DFT results

Crystal  Space group  System  Method  Result  observed
GaAlO$_{3}$  R3c, No. 161  (11$\bar{2}$0) surface, thickness t = 9.8 Å  HSE06@PBE  computed band-gap energy 3.98 eV  GaAlO3 (alloy, R-3c): band gap = 6.45 eV (film, XPS energy-loss onset)
SnSe2  -  Zr substituting for Sn in a sheet, 1 in 12  PBEsol  IP 6.01 eV  -